{"compound": "Ge₃Se₄Sn", "space_group": "Pm, No. 6", "system": "-0.75% uniaxial strain along [010]", "method": "rev-vdW-DF2", "unit cell dimension a [Å]": 4.447, "b-axis lattice constant [Å]": 3.934, "unit-cell edge length c [Å]": 11.20, "ρ_calc [g/cm3]": 5.529, "nearest-neighbor distance averaged over all atoms [Å]": 2.615, "minimum first-shell coordination distance d_min of Ge [Å]": 2.565}
{"compound": "HfSe₈Zr₃", "space_group": "P4̄3m, No. 215", "system": "at 1 GPa", "method": "DFT (PBEsol)", "unit cell dimension a [Å]": 6.501, "ρ_calc [g/cm3]": 6.551, "nearest-neighbor distance averaged over all atoms [Å]": 2.650, "minimum first-shell coordination distance d_min of Hf [Å]": 2.569, "largest Hf–ligand distance in the first coordination shell [Å]": 2.569, "volume change [%]": -1.081}
{"compound": "GeMgO₄Zn", "space_group": "I2₁2₁2₁, No. 24", "method": "DFT (PBE)", "unit cell dimension a [Å]": 6.782, "b-axis lattice constant [Å]": 7.136, "unit-cell edge length c [Å]": 7.271, "ρ_calc [g/cm3]": 4.272, "nearest-neighbor distance averaged over all atoms [Å]": 1.841, "minimum first-shell coordination distance d_min of Mg [Å]": 1.982}
{"compound": "Al₂GaIn₂P₅", "space_group": "Cm, No. 8", "method": "DFT (PBE)", "unit cell dimension a [Å]": 13.31, "b-axis lattice constant [Å]": 4.011, "unit-cell edge length c [Å]": 9.852, "ρ_calc [g/cm3]": 3.683, "nearest-neighbor distance averaged over all atoms [Å]": 2.421, "conventional unit-cell parameter β [degrees]": 119.4}
{"compound": "N₈Nb₅Ta₃", "space_group": "Imm2, No. 44", "system": "-2.4% uniaxial strain along [001]", "method": "DFT (PBE)", "unit cell dimension a [Å]": 3.001, "b-axis lattice constant [Å]": 22.46, "unit-cell edge length c [Å]": 5.033, "ρ_calc [g/cm3]": 10.96, "nearest-neighbor distance averaged over all atoms [Å]": 2.189, "minimum first-shell coordination distance d_min of Nb [Å]": 2.194}
{"compound": "GeSiTi", "space_group": "F222, No. 22", "system": "+1.5% uniaxial strain along [100]", "method": "DFT (PBEsol)", "unit cell dimension a [Å]": 4.955, "b-axis lattice constant [Å]": 8.351, "unit-cell edge length c [Å]": 8.598, "ρ_calc [g/cm3]": 5.548, "nearest-neighbor distance averaged over all atoms [Å]": 2.575, "minimum first-shell coordination distance d_min of Si [Å]": 2.574}
{"compound": "Hf₃S₂Se₈Ta₂", "space_group": "Cm, No. 8", "system": "+1% biaxial strain in the (010) plane", "method": "PBE+D3(BJ)", "unit cell dimension a [Å]": 22.27, "b-axis lattice constant [Å]": 3.559, "unit-cell edge length c [Å]": 8.806, "ρ_calc [g/cm3]": 7.767, "nearest-neighbor distance averaged over all atoms [Å]": 2.582, "minimum first-shell coordination distance d_min of Hf [Å]": 2.509}
{"compound": "Al₃GaSb₄", "space_group": "P4̄m2, No. 115", "method": "DFT-LDA", "unit cell dimension a [Å]": 4.323, "unit-cell edge length c [Å]": 12.22, "ρ_calc [g/cm3]": 4.636, "nearest-neighbor distance averaged over all atoms [Å]": 2.645}
{"compound": "δ-titanium dihydride", "space_group": "Fm3̄m, No. 225", "method": "DFT (PBE)", "unit cell dimension a [Å]": 4.422, "ρ_calc [g/cm3]": 3.831, "nearest-neighbor distance averaged over all atoms [Å]": 1.915, "minimum first-shell coordination distance d_min of Ti [Å]": 1.915, "largest Ti–ligand distance in the first coordination shell [Å]": 1.915, "expt.": "a = 4.461 Å (fcc, made under electron beam, 1 Mrad/s, X-ray diffraction), density = 3.75 g/cm³ (fcc)"}
{"compound": "palladium disulfide", "space_group": "Pbca, No. 61", "system": "-0.8% biaxial strain in the (010) plane", "method": "PBE+D3(BJ)", "unit cell dimension a [Å]": 5.466, "b-axis lattice constant [Å]": 5.590, "unit-cell edge length c [Å]": 7.060, "ρ_calc [g/cm3]": 5.250, "nearest-neighbor distance averaged over all atoms [Å]": 2.162, "minimum first-shell coordination distance d_min of Pd [Å]": 2.336, "expt.": "PdS2 (Pbca): a = 5.46, b = 5.541, c = 7.531 Å (powder, on the paper's own axes); unstrained PdS2 (Pbca): density = 4.91 g/cm³"}
{"compound": "CaNbO₆Sc₂", "space_group": "R32, No. 155", "method": "DFT (PBE)", "unit cell dimension a [Å]": 5.647, "unit-cell edge length c [Å]": 13.82, "ρ_calc [g/cm3]": 4.161, "nearest-neighbor distance averaged over all atoms [Å]": 2.000, "minimum first-shell coordination distance d_min of O [Å]": 1.927, "largest O–ligand distance in the first coordination shell [Å]": 2.223}
{"compound": "MgAg2", "space_group": "Immm", "method": "DFT-LDA", "unit cell dimension a [Å]": 3.039, "b-axis lattice constant [Å]": 3.760, "unit-cell edge length c [Å]": 8.713, "ρ_calc [g/cm3]": 8.008, "nearest-neighbor distance averaged over all atoms [Å]": 2.817, "minimum first-shell coordination distance d_min of Mg [Å]": 2.817}
{"compound": "NbAlB4", "space_group": "Pmmm", "system": "+2.4% biaxial strain in the (100) plane", "method": "DFT (PBE)", "unit cell dimension a [Å]": 3.017, "b-axis lattice constant [Å]": 3.390, "unit-cell edge length c [Å]": 5.410, "ρ_calc [g/cm3]": 4.895, "nearest-neighbor distance averaged over all atoms [Å]": 1.986, "minimum first-shell coordination distance d_min of B [Å]": 1.758}
{"compound": "CoFeMn₂", "space_group": "F4̄3m, No. 216", "system": "+1% biaxial strain in the (111) plane", "method": "DFT (PBE)", "unit cell dimension a [Å]": 5.701, "ρ_calc [g/cm3]": 8.054, "nearest-neighbor distance averaged over all atoms [Å]": 2.440, "minimum first-shell coordination distance d_min of Mn [Å]": 2.438, "largest Mn–ligand distance in the first coordination shell [Å]": 2.479, "strain along the (111) plane normal [%]": -0.530}
{"compound": "InGaZnO4", "space_group": "R3m", "method": "DFT (PBE)", "unit cell dimension a [Å]": 3.361, "unit-cell edge length c [Å]": 26.15, "ρ_calc [g/cm3]": 6.114, "nearest-neighbor distance averaged over all atoms [Å]": 2.012, "expt.": "InGaZnO4 (R-3m): density = 6.1 g/cm³ (single crystal, epitaxial film, X-ray reflectivity)"}
{"compound": "BN₂Na₃", "space_group": "P2₁/c, No. 14", "system": "-1.6% biaxial strain in the (100) plane", "method": "r2SCAN meta-GGA", "unit cell dimension a [Å]": 5.713, "b-axis lattice constant [Å]": 7.759, "unit-cell edge length c [Å]": 7.687, "ρ_calc [g/cm3]": 2.248, "nearest-neighbor distance averaged over all atoms [Å]": 1.885, "minimum first-shell coordination distance d_min of N [Å]": 1.345, "expt.": "BN2Na3 (P21/c): a = 5.724, b = 7.944, c = 7.893 Å (X-ray powder diffraction, on the paper's own axes); unstrained BN2Na3 (monoclinic, P21/c): density = 2.15 g/cm³ (X-ray density from lattice parameters)"}
{"compound": "ClLuO₃Ti", "space_group": "C2/m, No. 12", "method": "DFT (PBE)", "unit cell dimension a [Å]": 9.927, "b-axis lattice constant [Å]": 3.839, "unit-cell edge length c [Å]": 9.620, "ρ_calc [g/cm3]": 5.770, "nearest-neighbor distance averaged over all atoms [Å]": 2.076, "conventional unit-cell parameter β [degrees]": 105.9}
{"compound": "NbSSe", "space_group": "P-6m2", "system": "-1.5% biaxial strain in the (0001) plane", "method": "PBE+D3(BJ)", "unit cell dimension a [Å]": 3.308, "unit-cell edge length c [Å]": 23.89, "ρ_calc [g/cm3]": 5.983, "nearest-neighbor distance averaged over all atoms [Å]": 2.518, "minimum first-shell coordination distance d_min of Se [Å]": 2.572, "largest Se–ligand distance in the first coordination shell [Å]": 2.573}
{"compound": "LiBiO3", "space_group": "R-3c", "system": "at 5 GPa", "method": "r2SCAN meta-GGA", "unit cell dimension a [Å]": 5.311, "unit-cell edge length c [Å]": 14.03, "ρ_calc [g/cm3]": 7.671, "nearest-neighbor distance averaged over all atoms [Å]": 1.910, "minimum first-shell coordination distance d_min of Li [Å]": 1.867, "largest Li–ligand distance in the first coordination shell [Å]": 1.867}
{"compound": "CdMg₄O₆Zn", "space_group": "Pm, No. 6", "system": "-1% biaxial strain in the (001) plane", "method": "r2SCAN meta-GGA", "unit cell dimension a [Å]": 5.235, "b-axis lattice constant [Å]": 3.011, "unit-cell edge length c [Å]": 7.528, "ρ_calc [g/cm3]": 5.191, "nearest-neighbor distance averaged over all atoms [Å]": 2.102, "minimum first-shell coordination distance d_min of Mg [Å]": 2.058}
{"compound": "Fe₄Li₃O₈Zn", "space_group": "P1̄, No. 2", "method": "PBE+U", "unit cell dimension a [Å]": 5.965, "b-axis lattice constant [Å]": 5.974, "unit-cell edge length c [Å]": 5.996}
{"compound": "AlN₆Sc₅", "space_group": "C2/m, No. 12", "system": "+1% uniaxial strain along [100]", "method": "DFT (PBE)", "unit cell dimension a [Å]": 16.47, "b-axis lattice constant [Å]": 3.142, "unit-cell edge length c [Å]": 5.455, "ρ_calc [g/cm3]": 4.191, "nearest-neighbor distance averaged over all atoms [Å]": 2.202, "minimum first-shell coordination distance d_min of N [Å]": 2.161}
{"compound": "AlCuO₆Ti₂", "space_group": "R3, No. 146", "system": "-2.25% biaxial strain in the (0001) plane", "method": "r2SCAN meta-GGA", "unit cell dimension a [Å]": 4.902, "unit-cell edge length c [Å]": 13.72, "ρ_calc [g/cm3]": 4.926, "nearest-neighbor distance averaged over all atoms [Å]": 1.881, "minimum first-shell coordination distance d_min of Al [Å]": 1.877, "largest Al–ligand distance in the first coordination shell [Å]": 1.950}
{"compound": "C₄Mo₃W", "space_group": "P6₃/mmc, No. 194", "method": "r2SCAN meta-GGA", "unit cell dimension a [Å]": 5.833, "unit-cell edge length c [Å]": 5.704, "ρ_calc [g/cm3]": 10.27, "nearest-neighbor distance averaged over all atoms [Å]": 2.203, "minimum first-shell coordination distance d_min of W [Å]": 2.200, "largest W–ligand distance in the first coordination shell [Å]": 2.200}
{"compound": "As₂In₃Sb", "space_group": "P1, No. 1", "system": "+0.75% biaxial strain in the (010) plane", "method": "r2SCAN meta-GGA", "unit cell dimension a [Å]": 4.405, "b-axis lattice constant [Å]": 7.730, "unit-cell edge length c [Å]": 11.79, "ρ_calc [g/cm3]": 5.502, "nearest-neighbor distance averaged over all atoms [Å]": 2.687, "minimum first-shell coordination distance d_min of In [Å]": 2.650}
{"compound": "Ge₂Ni₃Pr₂Si₃", "space_group": "Ibam, No. 72", "method": "DFT (PBE)", "unit cell dimension a [Å]": 9.692, "b-axis lattice constant [Å]": 11.69, "unit-cell edge length c [Å]": 5.869}
{"compound": "Li₂NbO₆Ta", "space_group": "C2, No. 5", "system": "+1% uniaxial strain along [001]", "method": "DFT (PBEsol)", "unit cell dimension a [Å]": 5.042, "b-axis lattice constant [Å]": 9.592, "unit-cell edge length c [Å]": 5.094, "ρ_calc [g/cm3]": 5.295, "nearest-neighbor distance averaged over all atoms [Å]": 1.978, "minimum first-shell coordination distance d_min of O [Å]": 1.951}
{"compound": "NbW2CN2", "space_group": "P-6m2", "method": "DFT (PBEsol)", "unit cell dimension a [Å]": 2.898, "unit-cell edge length c [Å]": 8.514, "ρ_calc [g/cm3]": 13.42, "nearest-neighbor distance averaged over all atoms [Å]": 2.186, "minimum first-shell coordination distance d_min of W [Å]": 2.178, "largest W–ligand distance in the first coordination shell [Å]": 2.182}
{"compound": "Mn₂NiO₃", "space_group": "P3̄m1, No. 164", "system": "-2.4% uniaxial strain along [0001]", "method": "DFT (PBEsol)", "unit cell dimension a [Å]": 3.095, "unit-cell edge length c [Å]": 6.946, "ρ_calc [g/cm3]": 6.243, "nearest-neighbor distance averaged over all atoms [Å]": 2.101, "minimum first-shell coordination distance d_min of O [Å]": 2.073, "largest O–ligand distance in the first coordination shell [Å]": 2.187}
{"compound": "Pb₄S₃Se", "space_group": "R3̄m, No. 166", "system": "-1.5% biaxial strain in the (0001) plane", "method": "DFT (PBEsol)", "unit cell dimension a [Å]": 4.145, "unit-cell edge length c [Å]": 41.89, "ρ_calc [g/cm3]": 8.022, "nearest-neighbor distance averaged over all atoms [Å]": 2.952, "minimum first-shell coordination distance d_min of Se [Å]": 3.022, "largest Se–ligand distance in the first coordination shell [Å]": 3.022}
{"compound": "CoNi4Si10", "space_group": "I4/m", "system": "-2% biaxial strain in the (001) plane", "method": "r2SCAN meta-GGA", "unit cell dimension a [Å]": 8.284, "unit-cell edge length c [Å]": 5.490, "ρ_calc [g/cm3]": 5.064, "nearest-neighbor distance averaged over all atoms [Å]": 2.294, "minimum first-shell coordination distance d_min of Co [Å]": 2.291, "largest Co–ligand distance in the first coordination shell [Å]": 2.291}
{"compound": "ilmenite NaSbO3", "space_group": "R-3", "method": "DFT (PBE)", "unit cell dimension a [Å]": 5.385, "unit-cell edge length c [Å]": 16.26, "ρ_calc [g/cm3]": 4.703, "nearest-neighbor distance averaged over all atoms [Å]": 2.081, "minimum first-shell coordination distance d_min of Sb [Å]": 2.015, "largest Sb–ligand distance in the first coordination shell [Å]": 2.044, "expt.": "a = 5.33, c = 15.98 Å (E2_2 (ilmenite type)), density = 4.8 g/cm³ (powder, commercial grade, about 95% pure)"}